{"formula": "Sc4BBrCl4", "sg": "C2/m", "case": "neutral B-on-Cl antisite (4-fold site), 30-atom cell", "xc": "PBEsol", "density of states within about 0.4 eV of the Fermi energy [states/eV per atom]": 0.325}
{"formula": "As2SSc6Se", "sg": "Pm, #6", "xc": "PBEsol", "density of states within about 0.4 eV of the Fermi energy [states/eV per atom]": 0.724, "excess enthalpy over a mechanical mixture of P21/m Sc3AsSe and P21/m Sc3AsS [meV/atom]": 4.611}
{"formula": "HfS8Sn2Zr", "case": "(100) slab, about 12 Å thick", "xc": "HSE06", "EA [eV]": 5.30}
{"formula": "(1 0 1) CCo4Fe2Ge2 surface", "sg": "I4/mmm, #139", "case": "12.4 Å film", "xc": "PBEsol", "remark": "doubtful", "E_vac − EF [eV]": 5.00}
{"formula": "In4S3Se3", "sg": "Cm, #8", "case": "neutral indium monovacancy (VIn) (site 4 of 4), 30-atom cell, from the pure elements", "xc": "r2SCAN+D4", "remark": "doubtful: it includes the strain energy of another functional's geometry", "E_f [eV]": 4.02}
{"formula": "BaLa2O5Zn", "sg": "I4/mcm, #140", "case": "substitutional calcium impurity at the barium site (CaBa), 1 in 4", "experiment": "BaLa2O5Zn (I4/mcm): optical gap = 4.7 eV (roughly, from a Tauc plot for an indirect gap, at an unstated temperature, by diffuse reflectance, on a powder)", "xc": "GW (G0W0@PBEsol)", "remark": "doubtful: the step to a band edge, which was taken from another method's bands, may not hold here", "calculated largest energy gap near the Fermi level [eV]": 5.044, "calculated electronic gap between occupied and empty levels [eV]": 5.044}
{"formula": "MgZrO3 (magnesium zirconate)", "sg": "Pnma, #62", "xc": "PBEsol", "hole effective mass mh* harmonically averaged over directions [m0]": 0.854}
{"formula": "AgBrCl", "case": "sheet", "xc": "r2SCAN", "unit-cell parameter a [Å]": 3.585, "lattice parameter b [Å]": 7.512, "z_max − z_min of the atomic positions [Å]": 3.028}
{"formula": "(1 0 1) CuNiZr4 surface", "sg": "P4/mcc, #124", "case": "8.0 Å film", "xc": "r2SCAN", "density of states within about 0.2 eV of the Fermi energy [states/eV per atom]": 1.176}
{"formula": "Co6Cu", "sg": "C2/m", "xc": "r2SCAN", "E_form [eV/atom]": 0.03}
{"formula": "Nb3Al2C", "sg": "P4132", "case": "(001) surface, 7.1 Å film", "xc": "HISS", "E_vac − EF [eV]": 4.00}
{"formula": "(0 0 1) Cu2In5Sr surface", "sg": "C2/m, #12", "case": "8.1 Å film", "xc": "PBEsol", "surface energy γ [J/m2]": 0.75}
{"formula": "Co4PdSe8", "sg": "I-4m2, #119", "case": "neutral selenium monovacancy (VSe) (4-fold site), 26-atom cell, from the pure elements", "xc": "LDA", "remark": "doubtful: it includes the strain energy of another functional's geometry", "E_f [eV]": 2.75}
{"formula": "ZrO2", "sg": "C2/m", "case": "(110) surface, 9.0 Å film", "experiment": "bulk ZrO2 (monoclinic, P21/c): smallest direct gap = 5.3 eV (electron energy loss spectroscopy)", "xc": "HISS+SOC", "calculated min. direct gap [eV]": 6.830}
{"formula": "AgAl3AsPTe2", "sg": "I212121, #24", "xc": "PET-OMat-S (machine-learned potential)", "E_form [eV/atom]": -0.42}
{"formula": "monazite-type lanthanum arsenate", "sg": "P21/c, #14", "case": "substitutional germanium impurity at the arsenic site (GeAs), 1 in 4", "xc": "BEEF-vdW", "total magnetic moment per cell [Bohr magnetons]": 1, "largest local spin magnetic moment μ_spin [Bohr magnetons]": 0.555}